r2SCAN predicts that the strontium scandium ruthenium oxide Sr₂ScRuO₆ (P2₁/c, #14) has a maximum magnetic moment on an individual atom of 1.54 μ_B, a J$_{s}$ of 0.00 T and a magnetic energy difference ΔE = E$_{other}$ − E$_{FM}$ (lowest-energy other order) of -61 meV per magnetic atom. Experiment gives it an ordered moment of 1.97 μB (for Ru, 3 K, neutron powder diffraction). PBEsol gives PrH$_{3}$ (praseodymium trihydride) (Pnnm, orthorhombic) a shear modulus of 42 GPa and a Young's modulus E of 108 GPa. r²SCAN+rVV10 gives Cu$_{2}$O (cuprous oxide) (Pn$\bar{3}$m, cubic) a bulk modulus of 132 GPa. When it is measured, the bulk modulus is 114.4 GPa (cubic cuprite-type). r²SCAN+rVV10 predicts that Mg$_{3}$SnP$_{2}$Se$_{2}$ (Pmc2$_{1}$, orthorhombic) has a density of 3.37 g cm⁻³, a signed distance to the hull of all other phases (positive above) of 19 meV/atom and a cohesive energy (E$_{coh}$) of 3.60 eV atom⁻¹. r2SCAN predicts that Zr4TaB2 (Pm) has a magnetic moment per atom of 0.00 μB per atom. r²SCAN+rVV10 predicts that ZnPdScF7 (P-1) has a maximum magnetic moment on an individual atom of 1.40 μ_B, a J$_{s}$ of 0.00 T and a magnetic energy difference ΔE = E$_{other}$ − E$_{FM}$ (lowest-energy other order) of -25 meV per magnetic atom. r2SCAN gives LiRuO$_{3}$ (R$\bar{3}$, rhombohedral) a maximum magnetic moment on an individual atom of 1.44 μ_B, a J$_{s}$ of 0.00 T and a magnetic energy difference ΔE = E$_{other}$ − E$_{FM}$ (lowest-energy other order) of -114 meV per magnetic atom. r²SCAN+U+rVV10 gives MgSn$_{2}$O$_{5}$ (Pm, monoclinic) (spin-restricted) an enthalpy of formation of -2.22 eV atom⁻¹. HSE06 predicts that Bi2Pa2NpHfO12 (Pm) (remark: the magnetic order is undecided) has a magnetic moment per atom of 0.17 μB per atom. r2SCAN gives TeO$_{3}$ (tellurium trioxide) (C2, monoclinic) a magnetic moment per atom of 0.00 μB per atom. r²SCAN+rVV10 gives xenotime yttrium phosphate (I4$_{1}$/amd, tetragonal) an enthalpy of formation of -3.35 eV atom⁻¹. r2SCAN gives Mn$_{4}$NiIrAs (P4/mmm, tetragonal) an enthalpy of formation of -0.30 eV atom⁻¹. r2SCAN gives VCuSi (Pnma, orthorhombic) an atomic volume of 12.6 Å³/atom. r2SCAN gives Mn$_{4}$Co$_{8}$Si$_{2}$AsP (P4/mmm, tetragonal) an atomic volume of 11.1 Å³/atom. r2SCAN predicts that W$_{5}$MnIr$_{6}$ (Pmm2, orthorhombic) has a shear modulus of 171 GPa and a Young's modulus E of 436 GPa. r²SCAN+rVV10 gives Bi$_{4}$Fe$_{2}$O$_{9}$ (20$\bar{1}$) (C2, monoclinic) (remark: perhaps lowered by a distortion) a surface formation energy of 0.67 J m⁻². r2SCAN gives CaMgFeTe$_{3}$ (Cc, monoclinic) an atomic volume of 34.9 Å³/atom. r2SCAN predicts that PmMn$_{2}$Ge$_{2}$ (I4/mmm, tetragonal) has an enthalpy of formation of -0.62 eV atom⁻¹. r²SCAN+DMFT at 600 K with a fixed double counting, paramagnetic predicts that CaCu5-type lanthanum pentanickel (double counting: fixed, bands: r2scan, kelvin: 600) has a DMFT gap in the paramagnetic phase of 0.0 eV and a largest screened local moment along one axis from paramagnetic DMFT of 0.20 μ_B. Measurements on LaNi5 (P6/mmm) find a band gap of 0 eV (a metal, no gap). HSEsol predicts that Cs$_{2}$AgRhCl$_{6}$ (Fm$\bar{3}$m, cubic) has an enthalpy of formation of -1.38 eV atom⁻¹. a test of r²SCAN's magnetic order (no splitting calculated) gives LiMnCrS$_{3}$ (R3c, rhombohedral) an average altermagnetic spin splitting (HSE06) of 0.000 eV. r2SCAN predicts that the (02$\bar{2}$1) surface of B$_{4}$C (boron carbide) (R$\bar{3}$m, rhombohedral) (remark: perhaps lowered by a distortion) has a surface formation energy of 0.08 J m⁻². r2SCAN gives Ga$_{2}$N (C222$_{1}$, orthorhombic) a density of 6.02 g cm⁻³, a signed distance to the hull of all other phases (positive above) of 31 meV/atom, a cohesive energy (E$_{coh}$) of 3.89 eV atom⁻¹ and a density of states at the Fermi level of 0.08 per eV per atom. r²SCAN+U gives BaCuFeF$_{6}$ (P2$_{1}$/c, monoclinic) an enthalpy of formation of -2.84 eV atom⁻¹.